crystal  space group  case  theory  remark  result  experiment
tetragonal silver selenide  I4/mmm, no. 139  -  DFT-PBE  -  volume per atom 22.3 Å^3/atom  Ag2Se (P212121): volume = 19.80 Å³/atom (diffraction)
rhombohedral nickel orthotellurate  R3, no. 146  -  SevenNet-0 (machine-learned potential)  not the ground state  lowest optical-branch frequency at the BZ center (negative for an imaginary mode) 143.8 1/cm  -
orthorhombic C2N3Nb5  Immm, no. 71  under biaxial strain of -1.2% in the (001) plane  DFT-PBE  -  volume per atom 10.9 Å^3/atom  -
monoclinic ordered ZrSe1.5S0.5  Cm, no. 8  under biaxial strain of +0.5% in the (100) plane  PBE+D3(BJ)  -  distance from zirconium to the furthest atom in its first coordination sphere 2.701 angstrom; lattice strain perpendicular to the (100) planes -0.195 %  -
Sr2MnFeO6  Fm-3m  at 2.5 GPa  SevenNet-l3i5 (machine-learned potential)  -  volume per atom 11.8 Å^3/atom  -
monoclinic AlO6Sc3  Cm, no. 8  -  mBJ  -  calculated VBM–CBM gap 4.95 eV  -
monoclinic AgAl3Cu3Pt5  P2/m, no. 10  under biaxial strain of -3% in the (100) plane  MACE-MPA-0 (machine-learned potential)  -  volume per atom 13.9 Å^3/atom  -
trigonal S3SeSnZr  P3m1, no. 156  -  PET-OMAD-S+D3(BJ) (machine-learned potential)  -  volume per atom 21.5 Å^3/atom  -
Sr2AgAuAs2  P-6m2  -  optB88-vdW  -  N(E) within ~0.2 eV of E_F 0.029 states/eV per atom  -
monoclinic Ge4SSe2Te  Pm, no. 6  +1.12% shear deformation between [100] and [010]  rSCAN  -  calculated VBM–CBM gap 0.72 eV  -
trigonal MoS2Se2W  P3m1, no. 156  -  PBE+D3(BJ)  -  lowest optical-branch frequency at the BZ center (negative for an imaginary mode) 19.04 1/cm  -
monoclinic Ga4Se7Sn  Pc, no. 7  -  DFT-PBEsol  doubtful  m_h* (harmonic average over directions) 1.396 m_0  -
monoclinic AlIMgSe2  P2/m, no. 10  -  PBE+D3(BJ)  -  E_f -0.76 eV per atom  -
trigonal MoSe4Te4W3  P3m1, no. 156  -  MACE-MPA-0 (machine-learned potential)  doubtful: it includes the strain energy of another functional's geometry  E_f -0.34 eV per atom  -
tetragonal InN4Sc2Y  I-4m2, no. 119  under biaxial strain of -2% in the (001) plane  MACE-MPA-0+D3(BJ) (machine-learned potential)  -  volume per atom 12.1 Å^3/atom  -
CuPt-ordered InP0.5As0.5  -  -  MACE-MPA-0+D3(BJ) (machine-learned potential)  -  B_0 65 GPa  -